Computed values

MnFeB₂ in Pmc2₁
functional: r2SCAN
largest site-resolved magnetic moment: 2.45 μ_B
spontaneous magnetization: 1.53 T
unsigned degree of spin polarisation at E_F: 11 %
ferromagnetic stabilization energy relative to the lowest competing magnetic order: 56 meV per magnetic atom
lab value: MnFeB2 (alloy, Pnma): saturation moment per atom 0.6816 μB (magnetometry)

O3-NaCrO2 in R-3m
functional: r2SCAN
largest site-resolved magnetic moment: 2.42 μ_B
spontaneous magnetization: 0.00 T
ferromagnetic stabilization energy relative to the lowest competing magnetic order: -32 meV per magnetic atom

ZnFeGe₂O₆ in C2/c
functional: r2SCAN+U
largest site-resolved magnetic moment: 3.48 μ_B
spontaneous magnetization: 0.00 T
ferromagnetic stabilization energy relative to the lowest competing magnetic order: -2 meV per magnetic atom

Y₃Ge₂ in P4/mbm
functional: r2SCAN+rVV10
remark: the magnetic order is undecided
largest site-resolved magnetic moment: 0.11 μ_B
spontaneous magnetization: 0.06 T
unsigned degree of spin polarisation at E_F: 3 %
ferromagnetic stabilization energy relative to the lowest competing magnetic order: 3 meV per magnetic atom

Sr3CdIrO6 in R-3c
functional: r2SCAN
remark: the magnetic order is undecided
largest site-resolved magnetic moment: 0.46 μ_B
spontaneous magnetization: 0.07 T
ferromagnetic stabilization energy relative to the lowest competing magnetic order: 5 meV per magnetic atom

MnNiAl2 in P4/mmm
functional: r2SCAN
largest site-resolved magnetic moment: 3.00 μ_B
spontaneous magnetization: 0.65 T
unsigned degree of spin polarisation at E_F: 7 %
ferromagnetic stabilization energy relative to the lowest competing magnetic order: 12 meV per magnetic atom
lab value: Ni0.5Mn0.5Al (alloy, Pm-3m): saturation moment per atom 0.385 μB (4 K, vibrating sample magnetometry)

Ba₅Pa₃O₁₂ in P6̄2m
functional: r2SCAN
remark: the magnetic order is undecided
largest site-resolved magnetic moment: 0.24 μ_B
spontaneous magnetization: 0.03 T
unsigned degree of spin polarisation at E_F: 100 %
ferromagnetic stabilization energy relative to the lowest competing magnetic order: 0.0 meV per magnetic atom

Mn₃FeGe₂ in Ibam
functional: r2SCAN+rVV10
largest site-resolved magnetic moment: 3.69 μ_B
spontaneous magnetization: 0.00 T
unsigned degree of spin polarisation at E_F: 0.00 %
ferromagnetic stabilization energy relative to the lowest competing magnetic order: -9 meV per magnetic atom

Zn2NiSeO6 in R3
functional: r2SCAN+U
largest site-resolved magnetic moment: 1.69 μ_B
spontaneous magnetization: 0.00 T
ferromagnetic stabilization energy relative to the lowest competing magnetic order: -1 meV per magnetic atom

La₃ZnSn₂ in Cmcm
functional: r2SCAN+rVV10
largest site-resolved magnetic moment: 0.16 μ_B
spontaneous magnetization: 0.09 T
unsigned degree of spin polarisation at E_F: 25 %
ferromagnetic stabilization energy relative to the lowest competing magnetic order: 4 meV per magnetic atom

Sc₂Mg₂Ti in I4/mmm
functional: r2SCAN
largest site-resolved magnetic moment: 1.10 μ_B
spontaneous magnetization: 0.00 T
unsigned degree of spin polarisation at E_F: 0.00 %
ferromagnetic stabilization energy relative to the lowest competing magnetic order: -107 meV per magnetic atom

VCr₈ in I4/mmm
functional: r2SCAN
largest site-resolved magnetic moment: 2.47 μ_B
spontaneous magnetization: 0.00 T
unsigned degree of spin polarisation at E_F: 0.00 %
ferromagnetic stabilization energy relative to the lowest competing magnetic order: -191 meV per magnetic atom